Q: What does B3LYP give for potassium fluoride [Fm-3m, #225] (remark: without LO-TO splitting)?
A: The top optical phonon is 174 cm-1.
In the lab, it shows a highest zone-centre phonon of 185.8 cm⁻¹.

Task: estimate the HSEsol result for tolbachite (copper dichloride).
Answer: theoretical least direct gap 2.90 eV